With DFT-PBEsol, we obtain for LaF3 (space group Pnma) (-0.5% uniaxial strain along [100]) (remark: doubtful) a hole conductivity effective mass (directional harmonic mean) of 7.227 m_0. With PET-OMat-S (machine-learned potential), we obtain for BaMgCd4Sb4 (space group P2/m) a GH of 10.67 GPa and a Young's modulus E in the Hill approximation of 29.17 GPa. Calculations on Y2AsPO8 (space group I-4m2) with DFT-PBEsol yield a hole conductivity effective mass (directional harmonic mean) of 3.460 m_0. When Zr2N2S (P63/mmc) is measured, the volume is 14.47 Å³/atom (diffraction). With PET-MAD-S 1.6 (machine-learned potential), we obtain for Zr2N2S (space group P6_3/mmc, hexagonal) a mean atomic volume of 14.6 Å³/atom. With DFT-PBEsol, we obtain for Al5Sb4As (space group I-4, tetragonal) a theoretical bandgap of 1.15 eV. Calculations on platinum digermanide (PtGe2) (space group P6/mmm, hexagonal) with DFT-r2SCAN (remark: doubtful: it includes the strain energy of another functional's geometry) yield a relative energy E_rel (reference: Pnnm structure) of 723.7 meV per atom. Calculations on Cu4RbS3 (space group P4/mmm, tetragonal) (under +1.8% shear between [110] and [001]) with TPSS yield a theoretical bandgap of 0.00 eV. With DFT-r2SCAN, we obtain for Ag5Pd5EuK (space group Cmm2, orthorhombic) a magnetic moment per atom of 0.57 μB per atom.